Calculated properties

| Compound | Symmetry | Functional | Volume [Å³/atom] | experiment |
|---|---|---|---|---|
| TiSiO4 | Pmmm, No. 47 | rigid-ion Morse (force field) | 9.4 | - |
| In4N2PAs | Cm | r²SCAN | 20.9 | - |
| RbLi2AcSb2 | C2/m | SevenNet-l3i5 (machine-learned potential) | 32.7 | - |
| Ba2SrAl2SnO9 | P-3m1 | MACE-MPA-0 (machine-learned potential) | 12.8 | - |
| Ca2IrPdZn | Imm2, No. 44 | GGA-PBEsol | 20.2 | - |
| Zr5Cu2Ga | I4/mmm, No. 139 | r²SCAN | 18.8 | - |
| ScZrPtPd | F-43m, No. 216 | r²SCAN | 18.2 | - |
| Cd6MgZnS6Se2 | Fmm2, No. 42 | r²SCAN | 25.1 | - |
| Zr4AlIn | Amm2, No. 38 | HSE | 21.4 | - |
| Ag2Sc2CdInAl2 | Cmmm, No. 65 | GGA-PBEsol | 18.7 | - |
| Li2SeI6 | R-3, No. 148 | HSE06+D3 | 33.7 | - |
| Ti2Pt6Cu3Ag | Cm | PET-OMAD-S (machine-learned potential) | 14.2 | - |
| Li2MgZnN2 | R3m, No. 160 | HSE | 9.9 | - |
| Ag2BiO3 | Pc, No. 7 | SevenNet-0 (machine-learned potential) | 15.9 | volume = 14.99 Å³/atom (diffraction) |
| Ti2MoAl3 | Cmmm | PET-OMat-S (machine-learned potential) | 15.8 | - |
| YAgAl4Ge2 | R-3m, No. 166 | r²SCAN | 19.8 | - |
| Zn2CuAl2Te6 | P1, No. 1 | r²SCAN | 29.6 | - |
| FePdNi4 | C2/m | MACE-MPA-0 (machine-learned potential) | 11.9 | - |
| Sn4As3Se | Cmmm | r²SCAN | 24.5 | - |
| NbMoWSe6 | Cm, No. 8 | r2SCAN+D3(BJ) | 20.8 | - |
| Be2Zr | Cmmm, No. 65 | HSE | 13.5 | - |
| Hf3ZrTi4As4 | Amm2 | PET-OMAD-S (machine-learned potential) | 16.9 | - |
| Fe6BSiGe | P-6, No. 174 | r²SCAN | 11.0 | - |
| Cs2Ba2AsSb | P4mm | GGA-PBEsol | 46.8 | - |